Computed values

Calculations on Nb4Ag2O11 in No. 35 with HSE06 hybrid DFT yield a computed minimum direct band gap of 3.83 eV and a mass density of 5.69 g/cm3. Experiment gives Nb4Ag2O11 (R3c) a smallest direct gap of 3.3 eV (powder, UV-visible diffuse reflectance).
Calculations on Ac2GeTe7 in No. 35 with vdW-DF3-opt2 yield a cell volume per atom of 33.0 A^3/atom.